According to DFT-PBE, the (110) facet of B2 iron rhodium (space group Pm$\bar{3}$m) (d$_{slab}$ = 8.5 Å) has a spin polarization ratio near the Fermi energy of -65.30 % and a highest spin magnetic moment among all atomic sites of 3.275 μB.
At the DFT-PBE level, the (111) facet of L12 Ni$_3$Fe (space group Pm$\bar{3}$m) (d$_{slab}$ = 4.0 Å) (remark: doubtful) shows a spin polarization ratio near the Fermi energy of -72.49 %.
According to DFT (LDA), the (10-10) surface of NiAs-type CrSb (space group P63/mmc) (6.7 Å film) has a spin polarization ratio near the Fermi energy of 35.30 % and a highest spin magnetic moment among all atomic sites of 2.573 μB.
At the DFT-PBE level, Fe$_2$AlB$_2$ (space group Cmmm) shows a spin polarization ratio near the Fermi energy of -3.52 % and a highest spin magnetic moment among all atomic sites of 1.357 μB. When it is measured, the ordered moment is 1.22 μB (for Fe, 5 K, SQUID saturation magnetization per Fe atom).
According to DFT-PBEsol, the (110) facet of Heusler FeCo$_2$Ge (d$_{slab}$ = 6.0 Å) has a spin polarization ratio near the Fermi energy of -19.78 % and a highest spin magnetic moment among all atomic sites of 2.865 μB.
At the DFT-PBEsol level, a (110) film of FePt (about 11 Å thick ({100} on the underlying cubic axes), with Mn for the outermost Fe) (remark: doubtful) shows a spin polarization ratio near the Fermi energy of -25.57 %.
At the DFT-PBEsol level, the (100) facet of CaMnBi$_2$ (space group P4/nmm) (d$_{slab}$ = 4.5 Å) (remark: not the ground state; doubtful) shows a spin polarization ratio near the Fermi energy of -35.62 %.
According to DFT-PBEsol, the (110) facet of FeMn (space group Pm$\bar{3}$m) (d$_{slab}$ = 5.9 Å) has a spin polarization ratio near the Fermi energy of 25.42 %.
At the WC level, a (001)-cut slab of TiAu$_2$ (about 13 Å thick, with mercury in place of the outermost gold) (remark: doubtful) shows a spin polarization ratio near the Fermi energy of 1.30 %.
According to r²SCAN+rVV10, a Sc atom occupying a Zr lattice site in cubic cobalt zirconium hexafluoride (1/4 substitution) has a spin polarization ratio near the Fermi energy of -100 %, a net spin magnetisation per cell of 13 μB and a highest spin magnetic moment among all atomic sites of 2.813 μB.
At the DFT (LDA) level, the (010) facet of Mn$_3$S$_2$Se (space group Immm) (d$_{slab}$ = 9.8 Å) shows a spin polarization ratio near the Fermi energy of -23.47 % and a highest spin magnetic moment among all atomic sites of 3.535 μB.
According to DFT-PBE, the (100) facet of CeRuPO (space group P4/nmm) (d$_{slab}$ = 6.0 Å) has a spin polarization ratio near the Fermi energy of 67.90 % and a highest spin magnetic moment among all atomic sites of 0.568 μB.
According to DFT-PBEsol, Fe$_5$Co$_3$ (space group Im$\bar{3}$m) has a spin polarization ratio near the Fermi energy of -39.84 % and a highest spin magnetic moment among all atomic sites of 2.645 μB.
According to DFT (LDA), the (110) facet of tetrataenite (NiFe) (d$_{slab}$ = 7.1 Å) (remark: doubtful) has a spin polarization ratio near the Fermi energy of -64.48 %.
According to DFT (LDA), a Ge atom occupying a Si lattice site in triiron silicide (Fe$_3$Si) (space group Fm$\bar{3}$m) (1/8 substitution) (remark: doubtful: the average over energy may be far from the value at the Fermi level itself, and can even change the other way) has a spin polarization ratio near the Fermi energy of 24.00 %.
At the SCAN level, a Ti atom occupying a Zr lattice site in HfZrVN$_3$ (space group P3m1) (1/4 substitution) shows a spin polarization ratio near the Fermi energy of 27.79 %, a net spin magnetisation per cell of 5.441 μB and a highest spin magnetic moment among all atomic sites of 1.835 μB.